First-principles data

compound; symmetry; case; functional; remark; theoretical lowest direct band-gap energy E_dir [eV]; lab value
Si-I(111) surface; -; 9.4 Å film, hydrogen-capped; DFT-PBEsol; -; 1.754; bulk Si (Fd-3m): smallest direct gap = 3.34 eV (at zone centre)
monoclinic Bi2Sb4Se6Te3; C2/m, No. 12; -; r2SCAN+D4; -; 0.424; -
La2GeBr2; R-3m; sheet, 3 layers; PBE0@PBE; -; 1.483; -
PbSnSSe; R3m; (11-20) surface, 4.2 Å film; DFT (LDA); -; 1.437; -
Ga2Al3P2As3; Cm; (010) surface, 7.9 Å film; PBE+D3; -; 1.455; -
orthorhombic GeSi3(010) surface; Pmn21, No. 31; 7.8 Å film, hydrogen-capped; HSE06@PBE; -; 1.828; -
ZnTe; F-43m; (110) surface, 8.7 Å film; HSE06@PBE; -; 2.527; bulk ZnTe (cubic, F-43m): band gap = 2.2 eV (298 K)
trigonal CaBe2CS(11-20) surface; P3m1, No. 156; 3.4 Å film; DFT-PBEsol; -; 1.180; -
wurtzite ZnSe(10-10) surface; P63mc, No. 186; 10.5 Å film; DFT-HSE06; -; 2.698; bulk ZnSe (wurtzite, P63mc): band gap = 2.79 eV (0 K)
tetragonal Sr2HfSnO6(100) surface; I4/m, No. 87; 8.7 Å film; DFT-HSE06; -; 3.970; -
Zn2SeTe; P3m1; (11-20) surface, 8.4 Å film; TPSS; -; 2.030; bulk ZnSe0.5Te0.5 (alloy, F-43m): band gap = 2.12 eV
In3AlGaAs5; Cm; (010) surface, 4.2 Å film; PBE0@PBE; -; 2.893; -
rhombohedral WSTe; R3m, No. 160; -; PBE+D3(BJ); -; 1.657; -
tetragonal SiGeC2(100) surface; P-4m2, No. 115; 4.7 Å film, hydrogen-capped; DFT-r2SCAN; -; 3.257; -
rhombohedral Al2PAs(11-20) surface; R3m, No. 160; 7.9 Å film; DFT-r2SCAN; -; 1.817; -
monoclinic Ge2STe(010) surface; Cm, No. 8; 4.0 Å film; DFT-PBE; -; 1.267; -
zinc-blende AlP; F-43m, No. 216; -; DFT-PBEsol; -; 2.961; smallest direct gap = 3.62 eV (zincblende, 298 K)
4H-SnS2; -; 2D sheet, 2 layers; PBE0@PBE; -; 3.185; bulk SnS2 (P-3m1): smallest direct gap = 2.88 eV (optical measurement)
monoclinic SnGeSb2Te5(010) surface; Cm, No. 8; 6.2 Å film; DFT (LDA); -; 0.848; -
ScAlO3; R3c; -; DFT-PBEsol; -; 4.815; -
chalcopyrite ZnSnP2; I-42d; (110) surface, 6.0 Å film; DFT-PBEsol; doubtful: the gap is so narrow that the bands may be crossed or inverted; 0.516; bulk ZnSnP2 (chalcopyrite, I-42d): band gap = 1.45 eV
monoclinic LiBiBr4; C2/m, No. 12; 2D sheet, 2 layers; HSE06@PBE; -; 3.522; -
ZrO2; P42/nmc; (100) surface, 5.4 Å film; PBE0@PBE; -; 5.126; ZrO2 (tetragonal, P42/nmc): smallest direct gap = 5.87 eV (film, nanostructure, 5 nm layers in Al2O3 nanolaminate, Al2O3 absorption subtracted, optical transmission and reflection)
chalcopyrite CuInSe2(110) surface; I-42d, No. 122; 8.2 Å film; PBE+D3(BJ); -; 0.681; bulk CuInSe2 (I-42d): band gap = 1.0 eV